Simulation summary

Q: What does DFT-PBEsol give for Cd2SeSO8 (Amm2)?
A: The D_calc is 4.686 g/cm3, the average distance from each atom to its closest neighbor is 1.684 Å, the length of lattice vector a is 7.178 Å, the b is 5.493 Å, the cell parameter along the c axis is 8.337 Å and the average Cd-site bond length (6 nearest neighbors) is 2.292 Å.

Q: What does PET-OMAD-S (machine-learned potential) give for Cd3SnTe4 (I4/mmm)?
A: The bulk modulus B0 is 50 GPa.

Experiment gives SiC (51-layer polytype, R3m) a volume of 10.34 Å³/atom (diffraction).
Task: estimate the PBE+D3(BJ) result for silicon carbide (P63/mmc).
Answer: volume per atom 15.8 Å³/atom

Task: estimate the DFT-HSE06 result for ordered PbZr0.5Ti0.5O3 (P4/mmm).
Answer: computed Eg 3.31 eV

Task: estimate the r2SCAN+rVV10 result for Laves phase CsBi2 (Fd-3m).
Answer: ΔEf -0.38 eV per atom

Q: What does DFT-PBE give for ScTaInC (P-3m1) (ordered, space group P3m1, 0% unlike pairs)?
A: The D(E) averaged from about 0.4 eV below to about 0.4 eV above EF is 0.422 states/eV per atom and the energy relative to the P-6m2 ordering with 33% unlike pairs is 80.14 meV atom⁻¹.

Q: What does DFT-PBEsol give for Fe5Rh4Ni (P4/m)?
A: The net spin moment is 2.02 μ_B/atom.

Task: estimate the DFT-PBE result for Sc4Co4Ge7 (I4/mmm).
Answer: net spin moment 0.00 μ_B/atom

Task: estimate the DFT (LDA) result for PtCu (Amm2).
Answer: volume per atom 13.7 Å³/atom

Task: estimate the DFT-PBEsol result for ZrNbN2 (P4/mmm) (+1% biaxial strain parallel to (001)).
Answer: length of lattice vector a 3.188 Å, cell parameter along the c axis 4.442 Å, D_calc 7.802 g/cm3, average distance from each atom to its closest neighbor 2.221 Å, shortest Zr–neighbor distance in the first coordination shell 2.221 Å and longest Zr bond length in the first coordination shell 2.254 Å

Task: estimate the DFT (LDA) result for CuTiO2 (R-3m).
Answer: D(E) averaged from about 0.2 eV below to about 0.2 eV above EF 0.519 states/eV per atom and average vF 3.285 10⁵ m/s

When unstrained H2O (ice, P63/mmc) is measured, the electronic permittivity is 1.72 (optical value).
Task: estimate the PBE+D3(BJ) result for ice VIII (water) (+1% biaxial strain parallel to (001), zero out-of-plane strain).
Answer: lowest optical phonon frequency at Γ (imaginary shown as negative) 181.3 1/cm and average high-frequency dielectric constant 2.421

Task: estimate the GFN1-xTB (tight binding) result for VSi5C6 (P-4m2).
Answer: D(E) averaged from about 0.4 eV below to about 0.4 eV above EF 0.383 states/eV per atom, Hill shear modulus 97.62 GPa, polycrystalline Young's modulus (Hill) 246.8 GPa, c11 365.3 GPa, c12 59.89 GPa and c13 118.6 GPa

Q: What does DFT-PBEsol give for TiTaNbN3 (Imm2) (+3.6% biaxial strain parallel to (010))?
A: The volume per atom is 10.7 Å³/atom.

Q: What does RPBE give for ordered Na1.5Li1.5P (P3m1)?
A: The me* is 0.16 m_0.

Q: What does DFT-PBEsol give for TiMoAl4 (Amm2) (+2% biaxial strain parallel to (010))?
A: The length of lattice vector a is 4.031 Å, the b is 3.766 Å, the cell parameter along the c axis is 12.24 Å, the D_calc is 4.500 g/cm3, the average distance from each atom to its closest neighbor is 2.674 Å and the shortest Al–neighbor distance in the first coordination shell is 2.649 Å.

Q: What does HSE06@PBE give for BiGaO3 (Imma)?
A: The computed Eg is 2.43 eV.

Task: estimate the DFT-PBEsol result for Ga6AlAs6Sb (Cm) (+0.8% biaxial strain parallel to (001)).
Answer: strain energy per atom 1.114 meV atom⁻¹ and average in-plane stress (tensile positive) 0.961 GPa

Q: What does DFT-PBE give for Co2RhNiP2 (P-62m)?
A: The length of lattice vector a is 6.024 Å, the cell parameter along the c axis is 6.682 Å, the D_calc is 8.098 g/cm3, the average distance from each atom to its closest neighbor is 2.274 Å, the shortest Rh–neighbor distance in the first coordination shell is 2.225 Å and the longest Rh bond length in the first coordination shell is 2.383 Å.

Q: What does MACE-MPA-0 (machine-learned potential) give for KPrH2 (P-3m1)?
A: The ΔEf is -0.20 eV per atom.

Task: estimate the DFT-PBEsol result for ordered PbSe0.75Te0.25 (Imm2).
Answer: ΔEf -0.38 eV per atom

Q: What does DFT (LDA) give for ordered Mg0.5Zn0.5Te (P-4m2)?
A: The volume per atom is 30.4 Å³/atom.

Q: What does DFT-r2SCAN give for an atomically thin sheet of HfSnS2Se2 (uniaxially strained by +0.5% along a shortest lattice vector) (remark: doubtful)?
A: The electron affinity χ is 6.13 eV.

Q: What does DFT-PBEsol give for LaGeAs (I-4m2)?
A: The D(E) averaged from about 0.2 eV below to about 0.2 eV above EF is 0.483 states/eV per atom.